{"formula": "Ta4N5", "sg": "I4/m", "case": "Y dopant on a Ta site, 1 out of 16", "xc": "r²SCAN-L", "average DOS within approximately ±0.4 eV of the Fermi level [states/eV per atom]": 0.183}
{"formula": "Sc2VO5", "sg": "I-4", "case": "Sb dopant on a vanadium site (4-fold site), 1 out of 5", "xc": "r²SCAN+rVV10", "net spin magnetic moment per cell [μ_B]": 5, "largest atomic spin magnetic moment [μ_B]": 1.006}
{"formula": "bridgmanite (MgSiO3)", "sg": "Pnma", "case": "H substituting for O (4-fold site), 1 in 24", "xc": "PBEsol", "net spin magnetic moment per cell [μ_B]": 1, "largest atomic spin magnetic moment [μ_B]": 0.114}
{"formula": "LiSc2RuO6", "sg": "P21/c", "case": "Ca dopant on a Sc site, 1 out of 8", "xc": "PET-OMat-S (machine-learned potential)", "remark": "not the ground state", "substitution energy [eV]": 2.35}
{"formula": "Cu3NiTe4", "sg": "P-43m", "case": "Se dopant on a Te site, 1 out of 16", "xc": "HSE06", "remark": "doubtful: the cells may differ in a second way, such as a distortion that only some of them made, so their differences needn't come from the stated change", "average DOS within approximately ±0.4 eV of the Fermi level [states/eV per atom]": 0.423}
{"formula": "In2SnTeO8", "sg": "Cmmm", "xc": "mTASK", "theoretical bandgap energy [eV]": 2.27}
{"formula": "Mg5CuNi2O8", "sg": "P4/mmm", "case": "neutral missing O atom (next to 2 Mg and 4 Ni), 32-atom supercell, elemental reference states", "xc": "r²SCAN", "formation enthalpy [eV]": 4.42}
{"formula": "Fe4Co8Si3Ge", "sg": "Pm-3m", "xc": "MS2", "average DOS within approximately ±0.4 eV of the Fermi level [states/eV per atom]": 0.640, "electron spin polarization in an energy window around EF [%]": -48.88, "largest atomic spin magnetic moment [μ_B]": 2.933}
{"formula": "SrCaAu2Sn2", "sg": "P-3m1", "xc": "PBEsol", "atomic volume [Å^3/atom]": 24.7}
{"formula": "SnSiO4", "sg": "Cmmm", "case": "vanadium dopant on a Sn site, 1 out of 4", "xc": "HISS", "theoretical max. energy gap near EF [eV]": 3.872, "theoretical energy of the lowest unoccupied state relative to the highest occupied state [eV]": 3.872, "net spin magnetic moment per cell [μ_B]": 1, "largest atomic spin magnetic moment [μ_B]": 0.870}
{"formula": "FeCo4Pt5", "sg": "Pmmm", "case": "neutral missing Pt atom (site 2 of 3), 40 atoms per supercell", "xc": "PBEsol", "average DOS within approximately ±0.4 eV of the Fermi level [states/eV per atom]": 1.141, "electron spin polarization in an energy window around EF [%]": -53.84, "net spin magnetic moment per cell [μ_B]": 48.36, "largest atomic spin magnetic moment [μ_B]": 2.972}
{"formula": "Sr4Ga3Ge", "sg": "Pmm2", "case": "La dopant on a Sr site (next to 5 Ga and 2 Ge), 1 out of 16", "xc": "r²SCAN", "average DOS within approximately ±0.4 eV of the Fermi level [states/eV per atom]": 0.627}
{"formula": "B-type scandium sesquioxide", "case": "Pb dopant on a Sc site (site 3 of 3), 1 out of 12", "xc": "PET-OMat-S (machine-learned potential)", "substitution energy [eV]": 7.79}
{"formula": "Sr4Zr4O11", "sg": "P1", "case": "Ta dopant on a Zr site (site 4 of 4), 1 out of 8", "xc": "PBEsol", "remark": "doubtful", "net spin magnetic moment per cell [μ_B]": 0.175, "largest atomic spin magnetic moment [μ_B]": 0.031}
{"formula": "CdClI", "case": "F substituting for Cl in a sheet, 1 in 12", "xc": "HISS", "remark": "doubtful", "EA [eV]": 3.06}
{"formula": "YInGaN3", "sg": "P21", "xc": "r²SCAN", "remark": "doubtful", "directional harmonic mean hole mass ⟨1/mh*⟩⁻¹ [m0]": 1.702}
{"formula": "Ca3Mg3In8", "sg": "C2/m", "case": "neutral O interstitial, 28 atoms per supercell", "xc": "HSE06", "average DOS within approximately ±0.4 eV of the Fermi level [states/eV per atom]": 0.268}
{"formula": "Ru4Al3B2", "sg": "P4/mmm", "case": "neutral Al vacancy (next to 4 Al, 2 B and 8 Ru), 36-atom cell, from the pure elements", "xc": "r²SCAN", "formation enthalpy [eV]": 3.13}
{"formula": "LaCoNiP2", "sg": "I-4m2", "case": "(100) surface, 7.6 Å film", "xc": "HSE06", "net magnetic moment μ [Bohr magnetons per atom]": 0.33}
{"formula": "Bi2S2Se", "case": "As dopant on a Se site in a sheet, 1 out of 7", "xc": "PBEsol", "theoretical max. energy gap near EF [eV]": 0.852, "theoretical energy of the lowest unoccupied state relative to the highest occupied state [eV]": 0.000}
{"formula": "MgAgInSe3", "sg": "Cm", "case": "(010) surface, 6.4 Å film", "xc": "HSE06", "γ_surf [J m⁻²]": 0.38}
{"formula": "lanthanum orthoniobate (LaNbO4)", "sg": "P2/c", "case": "neutral missing La atom, 24 atoms per supercell", "xc": "HSE06", "remark": "doubtful", "theoretical max. energy gap near EF [eV]": 2.069, "expt.": "LaNbO4 (C2/c): optical gap = 4.35 eV (from a fit that allows for excitons, at an unstated temperature, by diffuse reflectance, on a powder)"}
{"formula": "β-iron disilicide", "case": "Mn dopant on a Fe site (site 1 of 2), 1 out of 8", "xc": "LDA", "net spin magnetic moment per cell [μ_B]": 0.960, "largest atomic spin magnetic moment [μ_B]": 0.723}
{"formula": "CaZnAl", "sg": "Imm2", "xc": "EV93", "average DOS within approximately ±0.2 eV of the Fermi level [states/eV per atom]": 0.422}